Computed values

[SevenNet-0 (machine-learned potential)] rock-salt SrS [Fm-3m]: cell volume per atom = 27.9 Å^3/atom; vs observed: volume 27.27 Å³/atom (diffraction)
[rVV10] SnGe4STe4 [Cm, #8], Br substituting for Te (site 4 of 4), site fraction 1/12: cell length a = 7.380 Å, lattice parameter b = 4.236 Å, c-axis length = 18.38 Å, average distance from the dopant site to its 3 nearest neighbors = 3.037 Å, volume change per atom = -0.963 %
[GGA-PBE] In3AlGa2N6 [Cm]: conduction-band effective mass = 0.09 m_e
[GGA-PBEsol] K3SbO4 [P2/c, #13], Cs substituting for K (site 2 of 3), site fraction 1/12: cell length a = 6.529 Å, lattice parameter b = 7.598 Å, c-axis length = 5.703 Å, average distance from the dopant site to its 6 nearest neighbors = 2.852 Å, volume change per atom = 3.908 %